Computed values

Compound; Symmetry; Case; Theory; Remark; Result; lab value
HfSiS; No. 129; under biaxial strain of +2% in the (001) plane; DFT (PBEsol); -; mean atomic volume 16.7 Å³ per atom; unstrained HfSiS (P4/nmm): volume = 16.52 Å³/atom (diffraction)
CsPbI3; Pm-3m; -; r2SCAN meta-GGA; -; calculated bandgap 1.69 eV; -
Ni2OSe; R-3m; -; DFT (PBEsol); -; "DOS near E_F (about ±0.2 eV) 0.757 states/eV per atom; average Fermi velocity 3.153 10⁵ m/s"; -
Ta2O5; No. 59; under biaxial strain of -0.5% in the (001) plane; DFT (PBE); -; "largest O–ligand distance in the first coordination shell 2.210 Å; strain component in the direction normal to (001) 0.284 %"; -
Na2CdPb; F-43m; -; PBE+D3(BJ); -; formation energy from the elements -0.17 eV/atom; -
TiReTe4; No. 187; at 4 GPa; DFT-LDA; -; DOS near E_F (about ±0.2 eV) 0.805 states/eV per atom; -
Ba2ZrTiO6; No. 225; -1.5% uniaxial strain parallel to [111]; DFT (PBE); doubtful; hole effective mass m_h* harmonically averaged over directions 1.254 m₀; -
YAl5N6; No. 156; under biaxial strain of +1.5% in the (11-20) plane; DFT (PBE); -; conduction-band effective mass 0.35 m₀; -
MgI2; No. 166; under biaxial strain of -1.5% in the (0001) plane; PBEsol+D3(BJ); -; calculated minimum vertical band gap 3.524 eV; -
La2TaNbO8; C2; -0.75% biaxial strain in the (100) plane; DFT (PBEsol); -; "E_strained − E_unstrained 1.127 meV atom⁻¹; mean in-plane stress (negative in compression) -1.611 GPa"; -
zinc-blende HgTe; -; -0.8% uniaxial strain parallel to [110]; MACE-MPA-0 (machine-learned potential); -; lowest ω_opt(Γ) (< 0 if imaginary) 95.70 1/cm; -
WMo3; No. 10; -; DFT (PBEsol); -; mean atomic volume 15.4 Å³ per atom; -
LiBiGe2O6; No. 123; -; DFT-LDA; -; calculated bandgap 0.31 eV; -
orthorhombic FeS2; -; -; r2SCAN meta-GGA; -; calculated minimum vertical band gap 1.589 eV; -
GaInN2; P3m1; -; PET-OMAD-S (machine-learned potential); -; formation energy from the elements -0.24 eV/atom; -
MgZnO2; R3m; +1.5% biaxial strain in the (0001) plane; rigid-ion Morse (force field); -; lowest ω_opt(Γ) (< 0 if imaginary) 119.8 1/cm; -
InAlPSb; Pmm2; -; HSE06@PBE; -; calculated bandgap 0.86 eV; -
Li2O; No. 225; -; PBE0; -; calculated minimum vertical band gap 7.534 eV; -
SrPbRu2O6; No. 38; under biaxial strain of +1.6% in the (001) plane; MACE-MPA-0 (machine-learned potential); -; "E_strained − E_unstrained 4.224 meV atom⁻¹; mean in-plane stress (negative in compression) 3.339 GPa"; -
Co2Pt2PdNi; No. 12; under biaxial strain of +1% in the (001) plane; BLYP; -; "DOS near E_F (about ±0.2 eV) 1.115 states/eV per atom; spin polarisation near the Fermi level -63.64 %; largest atomic spin magnetic moment 1.908 μB"; -
PtNiSi2; Pmn21; -1.2% biaxial strain in the (010) plane; DFT (PBE); -; mean atomic volume 13.7 Å³ per atom; -
InGa2P3; No. 146; -; DFT (PBE); -; "lattice constant a 6.909 Å; length of lattice vector c 19.72 Å; ρ 4.243 g cm⁻³; mean nearest-neighbor separation 2.414 Å"; -
ZrTi2Zn2Sn2; No. 69; under biaxial strain of -3% in the (010) plane; DFT-LDA; doubtful: the average over energy may be far from the value at the Fermi level itself, and can even change the other way; DOS near E_F (about ±0.2 eV) 0.673 states/eV per atom; -
TiGe; No. 194; -; DFT (PBE); doubtful; average Fermi velocity 2.700 10⁵ m/s; -